With DFT (r2SCAN), we obtain for RuScGe (P-62m, #189) (-2.4% biaxial strain in the (0001) plane) an a of 6.795 Å, a cell parameter along the c axis of 3.566 Å, a crystal density of 7.638 g cm⁻³, a nearest-neighbor distance averaged over all atoms of 2.581 Å, a shortest Sc nearest-neighbour distance of 2.729 Å and a maximum first-shell bond length around scandium of 2.994 Å. When unstrained RuScGe (P-62m) is measured, a = 6.948 Å (Guinier powder X-ray diffraction).

With DFT (PBEsol), we obtain for wurtzite MgO (P63mc) (+1.6% uniaxial strain along [0001]) an a of 3.286 Å, a cell parameter along the c axis of 5.103 Å, a crystal density of 2.806 g cm⁻³, a nearest-neighbor distance averaged over all atoms of 1.977 Å, a shortest Mg nearest-neighbour distance of 1.977 Å and a maximum first-shell bond length around magnesium of 1.995 Å. In the lab, unstrained MgO (periclase, Fm-3m) shows a density of 3.6 g/cm³ (specific gravity).